Simulation summary

ilmenite O3SnZn | HSE06 hybrid DFT | theoretical energy band gap 3.37 eV; vs measured: optical gap = 3.7 eV (at an unstated temperature, by optical absorption)
Sr2ScNbO6 in I4/m | HSE06 hybrid DFT | cell volume per atom 13.1 A^3/atom
Heusler Co2GaTi | HSE06 hybrid DFT (remark: doubtful) | magnetic moment 0.28 μB/atom; vs measured: saturation moment per atom = 0.188 μB (at 4.2 or 5 K)
Zn2TeSe in P-4m2 | LAK | E_form -0.74 eV atom⁻¹
Re5Fe in Cmmm, on the lattice of Mn5Fe | r2SCAN meta-GGA (remark: doubtful: two programs disagree under PBEsol) | average nearest-neighbor distance 2.583 Å | ⟨d⟩ from the Re site to its 12 NNs 2.644 Å
rhombohedral Cl2Zn in R-3m | optB88-vdW | cell volume per atom 21.8 A^3/atom; vs measured: Cl2Zn (P21/c): volume = 25.10 Å³/atom (diffraction)
triclinic C6H14AuN4O12 in P-1 | HSE06+D3(BJ) (remark: doubtful: it includes the strain energy of another functional's geometry) | E_form -0.76 eV atom⁻¹
FePt2Ni in P4/mmm, +0.75% biaxial strain in the (001) plane | r²SCAN+SOC | electronic DOS in a window of about ±0.2 eV centered on the Fermi energy 0.611 states/eV per atom | highest spin magnetic moment among all atomic sites 3.437 Bohr magnetons | maximum on-site orbital magnetic moment (absolute value) 0.073 Bohr magnetons
orthorhombic CGaLaScY in Pmmm, under biaxial strain of +1.6% in the (001) plane | TM | theoretical energy band gap 0.00 eV
GaNi2Al in Fm-3m | LDA (VWN) | electronic DOS in a window of about ±0.2 eV centered on the Fermi energy 0.422 states/eV per atom | average Fermi velocity 7.227 10⁵ m/s
Mo2W5 in R-3m | EAM (force field) (remark: without LO-TO splitting) | highest-frequency Γ mode without LO–TO splitting 243 cm^-1
orthorhombic Sc3Si4Zn4 in Immm | PET-OMat-S (machine-learned potential) (remark: without LO-TO splitting) | highest-frequency Γ mode without LO–TO splitting 360 cm^-1
trigonal CrS4Se2V2 in P3m1 | HSE06 hybrid DFT (remark: doubtful: the run may have ended in a false, metastable or unconverged electronic or spin state) | highest spin magnetic moment among all atomic sites 1.105 Bohr magnetons
orthorhombic MnNiY in Pmma | PBEsol+DMFT | largest long-lived d-shell local moment in the paramagnetic state 0.977 Bohr magnetons | largest instantaneous d-electron local moment 2.235 Bohr magnetons | m*/m_band 1.841
orthorhombic O8Sn3Ti in Immm, under biaxial strain of -2% in the (001) plane | HSE06 hybrid DFT | theoretical energy band gap 4.09 eV
triclinic Ag2GeP6Si2Sn in P1, P1 configuration, 50% heteroatomic pairs | DFT-LDA (remark: doubtful: it includes the strain energy of another functional's geometry) | energy per atom referenced to the P1-ordered phase with 71% unlike pairs -1.044 meV atom⁻¹